First-principles data

crystal & space group & case & expt. & functional & calculated smallest direct gap [eV] \\
\hline
SnCdO$_2$ & P2$_1$/m & - & - & HSE06@PBE & 1.610 \\
Al$_2$Ga$_2$PAs$_3$ & Cm & - & - & HSE06@PBE & 1.608 \\
ScAlN2 & P3m1 & - & - & PBE0 & 5.338 \\
ordered Sn$_{0.5}$Si$_{0.5}$O$_2$ & Cmmm & - & - & GW (G0W0@LDA) & 4.279 \\
SnPF & P3m1 & on the lattice of SnAsF & - & optB88-vdW & 0.959 \\
CuAu-ordered AlGaAs2 & P-4m2 & -1.5% biaxial strain in the (110) plane & - & PBE & 0.892 \\
Hf3GeO8 & P-4m2 & - & - & HSE06@PBE & 2.550 \\
KI & Pm$\bar{3}$m & +2.4% biaxial strain in the (110) plane & unstrained KI (Fm-3m): optical gap 5.8 eV (lowest absorption peak) & PBE & 3.418 \\
WSnO$_5$ & Cc & -3% uniaxial strain along [010], other dimensions held & - & HSE06@PBE & 3.432 \\
ordered Sn$_{0.75}$Ge$_{0.25}$O$_2$ & P2/m & - & - & HSE06 & 2.365 \\
WTiO$_5$ & I4mm & - & - & PBE0 & 2.727 \\
AlGa$_5$N$_6$ & R3 & +1% uniaxial strain along [0001] & - & LDA & 2.191 \\